LDA run on beta-Mg₃As₂ [No. 164] finished: calculated E_g (direct) = 0.902 eV [observed: Mg3As2 (cubic, Ia-3): band gap 2.6 eV]
optB86b-vdW run on In3Ga3WO12 [R3] finished: calculated E_g (direct) = 2.279 eV
GLLB-SC run on Cs2LiGaH4F2 [C2/m], -1% uniaxial strain along [001] finished: calculated E_g (direct) = 5.249 eV
HSE06@PBE run on lead mercury sulfide Pb₂HgS₃ [No. 156] finished: calculated E_g (direct) = 1.327 eV
r2SCANh run on titanium zirconium oxide TiZr₂O₆ [No. 71], pressurized to 3 GPa finished: calculated E_g (direct) = 3.038 eV
r2SCAN+rVV10 run on Pb2Sb2O5 [P-3m1] (remark: doubtful: the gap is so narrow that the bands may be crossed or inverted) finished: calculated E_g (direct) = 0.364 eV
LDA run on tetragonal CsAuI3 [I4/mmm], +2.4% biaxial strain in the (100) plane finished: calculated E_g (direct) = 0.814 eV [observed: unstrained CsAuI3 (mixed-valence double perovskite, I4/mmm): band gap 1.31 eV (direct)]
mBJ run on yttrium aluminum gallium nitride YAl₂GaN₄ [No. 65], ε_biax = +4.5% in the (010) plane finished: calculated E_g (direct) = 2.434 eV
PBE run on WMoS₂Se₂ [No. 164] finished: calculated E_g (direct) = 1.386 eV [observed: WMoS2Se2 (alloy, P63/mmc): optical gap 1.74 eV (nanostructure, UV-Vis absorbance)]
HSE06@PBE run on indium aluminum antimonide InAl₂Sb₃ [No. 156] finished: calculated E_g (direct) = 1.356 eV
HSE06@PBE run on indium gallium selenide InGaSe₂ [No. 160] finished: calculated E_g (direct) = 0.988 eV
HSEsol run on rubidium niobium selenide RbNbSe₃ [No. 38] finished: calculated E_g (direct) = 1.297 eV